First-principles data

At the r2SCAN meta-GGA level, ordered Sn₀.₅Ge₀.₅ (Pmma) (remark: without LO-TO splitting) shows a top optical phonon of 239 cm-1.
According to MACE-MPA-0 (machine-learned potential), ordered In₀.₅Al₁.₅O₃ (R3) has a volume of 9.7 Å³/atom.
According to PET-MAD-S 1.6 (machine-learned potential), CuAlSSe (R3m) (-1.5% equibiaxial strain in (112̄0)) has a lowest optical phonon at the zone centre (negative if imaginary) of 59.01 cm⁻¹.
At the DFT (PBE) level, ordered Sn₀.₂Si₀.₈C (P3m1) (applied [11̄00]–[112̄0] shear of +2.25%) shows a mean electron mass of 0.34 m_e.
At the PET-OMat-S (machine-learned potential) level, rock-salt TaC (-3% equibiaxial strain in (001)) shows an energy relative to the unstrained cell of 53.62 meV/atom and a mean in-plane stress, positive in tension of -27.66 GPa.
At the PW91 level, K2NaCrF6 (Fm-3m) shows a largest spin moment on one atom of 2.738 μB.
At the LDA+SOC level, B2 NiAl (Pm3̄m) shows a density of states within about 0.2 eV of the Fermi level of 0.409 states/eV per atom and a mean Fermi velocity of 7.136 10⁵ m/s.
According to DFT (PBEsol), YSeH (P-6m2) (-1.2% uniaxial strain along [11-20]) (remark: without LO-TO splitting) has a top optical phonon of 1154 cm-1.
At the MACE-MPA-0 (machine-learned potential) level, Fe₂PtPd₃Ni₆ (Pmm2) shows an energy of formation of -0.05 eV/atom.
At the DFT (PBE) level, Ba2SrTi3O9 (Pmm2) shows an energy of formation of -3.11 eV/atom.
According to MACE-MPA-0+D3(BJ) (machine-learned potential), Al4Te2SeS (P3m1) has a lowest optical phonon at the zone centre (negative if imaginary) of 28.89 cm⁻¹.
According to DFT-LDA, Ga2PSb (P-4m2) has an elastic constant C44 of 51.13 GPa, a Poisson's ratio (Hill average) of 0.247, a Vickers hardness (empirical estimate) of 6.351 GPa, a longitudinal speed of sound in a polycrystal of 4.928 km/s, a transverse speed of sound in a polycrystal of 2.856 km/s and an elastic Debye temperature of 329.4 K.
According to DFT (PBE), antifluorite Li₂Se (+1.5% equibiaxial strain in (110)) has a static permittivity of 8.5.
According to DFT-LDA, In₂GaAlO₆ (P6̄m2) (-2% equibiaxial strain in (112̄0)) has a mean electron mass of 0.25 m_e.
At the r²SCAN+D3(BJ)-ATM level, α-MgCl₂ (R3̄m) shows an elastic constant C33 of 22.57 GPa, an elastic constant C44 of 5.20 GPa and a Poisson's ratio (Hill average) of 0.254.
According to DFT (PBEsol), Pb₃HfZr₂O₉ (Cmmm) has a lattice constant a of 5.849 Å, a lattice constant b of 17.60 Å, a lattice constant c of 4.114 Å, a density of 8.834 g/cm³ and a mean distance to the nearest neighbour of 2.191 Å.
Experimentally, SiO2 (amorphous) at ambient pressure has an electronic permittivity of 2.13 (293 K, square of refractive index). According to PBE+D3, stishovite (SiO₂) (P4₂/mnm) (under an applied pressure of 4 GPa) has a mean electronic relative permittivity of 3.431.
According to r2SCAN meta-GGA, In3AlN4 (Pm) has a longitudinal speed of sound in a polycrystal of 6.260 km/s, a transverse speed of sound in a polycrystal of 3.307 km/s and an elastic Debye temperature of 455.1 K.
At the DFT (PBEsol) level, CSi₅N₈ (I4̄) (-0.5% uniaxial strain parallel to [001]) shows a theoretical band gap of 2.15 eV.
At the r²SCAN+rVV10 level, demicheleite-(Br) (BiSBr) (Pnma) (+1.2% uniaxial strain parallel to [010]) shows a hole mass (harmonic mean over directions) of 1.071 m_e, an energy relative to the unstrained cell of 0.660 meV/atom and a uniaxial stress, positive in tension of 0.634 GPa.
At the DFT (PBEsol) level, Hf₂Zn (I4/mmm) shows a density of states within about 0.2 eV of the Fermi level of 0.753 states/eV per atom and a mean Fermi velocity of 3.881 10⁵ m/s.
At the PET-OMAD-S (machine-learned potential) level, TiSiC₂ (P6₃mc) shows a shear modulus (Hill average) of 78.54 GPa, a Young's modulus (Hill average) of 205.6 GPa, an elastic constant C11 of 318.6 GPa, an elastic constant C12 of 114.1 GPa, an elastic constant C13 of 103.3 GPa and an elastic constant C33 of 336.8 GPa.
At the PET-OMat-S (machine-learned potential) level, Ru₂FeV (Fm3̄m) (constrained to the Ru₂FeSn lattice) shows a bulk modulus of 162 GPa.
At the DFT (PBE) level, Na₂CrFeF₆ (C2/m) (-1% equibiaxial strain in (001)) shows a net moment of 0.75 μB/atom.
Measurements on unstrained Na3WN3 (Cc) find a volume of 15.37 Å³/atom (293 K, diffraction). According to DFT (PBE), Na3WN3 (Cc) (+0.5% biaxial strain in the (010) plane) has a volume of 15.8 Å³/atom.
According to PET-MAD-S 1.6+D3(BJ) (machine-learned potential), BiSbSeTe₂ (Cm) (remark: without LO-TO splitting) has a top optical phonon of 183 cm-1.
According to PET-OMat-S (machine-learned potential), monoclinic ZrO2 (P21/c) (+2.4% shear strain between [010] and [001]) has an energy relative to the unstrained cell of 1.734 meV/atom and a shear stress of 1.921 GPa.
At the DFT (PBEsol) level, CuAgCl₂ (P4̄m2) shows a density of 4.661 g/cm³, a mean distance to the nearest neighbour of 2.358 Å, a lattice constant a of 3.800 Å, a lattice constant c of 5.978 Å and a mean distance from the Cl site to its 4 nearest neighbours of 2.423 Å.
At the r²SCAN+D3(BJ)-ATM level, Zr₄GeO₁₀ (Immm) (remark: doubtful) shows a mean electron mass of 1.12 m_e.
At the r2SCAN meta-GGA level, Cs₂YAgF₆ (Fm3̄m) (+4.5% equibiaxial strain in (110)) shows a volume of 20.4 Å³/atom.
According to DFT (PBE), Ag₅PS₄Cl₂ (Amm2) (+0.8% equibiaxial strain in (010)) (remark: without LO-TO splitting) has a top optical phonon of 482 cm-1.
At the DFT (PBE) level, MnPt3O8 (C2/m) shows a largest spin moment on one atom of 2.691 μB.